First-principles data

* zirconium silicate (ZrSiO4) (I4_1/amd): DFT-PBEsol theoretical VBM–CBM gap 4.69 eV [experiment: band gap = 6.5 eV (body-centred tetragonal, approximate experimental value)]
* ordered AgGa0.5Al0.5S2 (I-4): HSE06@PBE theoretical VBM–CBM gap 2.52 eV
* GaS (F-43m): PBE+D3(BJ) theoretical VBM–CBM gap 0.00 eV [experiment: GaS (beta polytype, hexagonal, P63/mmc): band gap = 2.59 eV (77 K)]
* HfNi4Sn (F-43m), +2% (001) biaxial strain, out-of-plane dimension fixed: DFT-r2SCAN theoretical VBM–CBM gap 0.00 eV
* ordered Sn0.5Ge0.5Bi2Te4, nanosheet, uniaxial strain of +3% in the sheet plane, transverse to the shortest primitive vector: GLLB-SC theoretical VBM–CBM gap 1.01 eV
* ordered In0.5Ga0.5S (R3m): PBE+D3(BJ) theoretical VBM–CBM gap 0.93 eV
* rock-salt rubidium chloride: GW (G0W0 from PBE) theoretical VBM–CBM gap 7.83 eV [experiment: band gap = 8.2 eV (NaCl type)]
* berlinite (aluminum phosphate) (P3_121), (11-20)-plane biaxial strain: -1.6%: DFT-PBE theoretical VBM–CBM gap 5.66 eV [experiment: unstrained AlPO4 (phase not stated): optical gap = 8.1 eV]
* ordered Hf0.5Ti0.5O2 (P2_1), [100] axis strained uniaxially by +1%: DFT (LDA) theoretical VBM–CBM gap 2.47 eV [experiment: Hf0.5Ti0.5O2 (orthorhombic, Pbcn): optical gap = 3.42 eV (film, as deposited, indirect allowed transition, XPS Hf:Ti 0.48:0.52, optical absorption)]
* ordered Ba0.5Sr0.5Hf0.5Zr0.5O3 (P4_2/mmc): DFT-r2SCAN theoretical VBM–CBM gap 4.05 eV
* L12 Mg3Sn: DFT (LDA) theoretical VBM–CBM gap 0.00 eV
* ordered In0.5Al0.5Sb (Cm), (010)-plane biaxial strain: -1.5%: HSE06@PBE theoretical VBM–CBM gap 1.00 eV
* ordered AlAs0.5Sb0.5 (P3m1), -3% (0001) biaxial strain, out-of-plane dimension fixed: DFT (LDA) theoretical VBM–CBM gap 0.49 eV
* ordered Cd0.5Hg0.5HF (Cmmm): DFT-PBEsol theoretical VBM–CBM gap 0.00 eV
* 4H-silicon carbide, relaxed from P63mc: vdW-DF-C09 theoretical VBM–CBM gap 2.16 eV [experiment: band gap = 3.3 eV (4H, approximate)]
* Cu6Ir3Pt (P-6m2), +2.4% biaxial strain in the (0001) plane: AM05 theoretical VBM–CBM gap 0.00 eV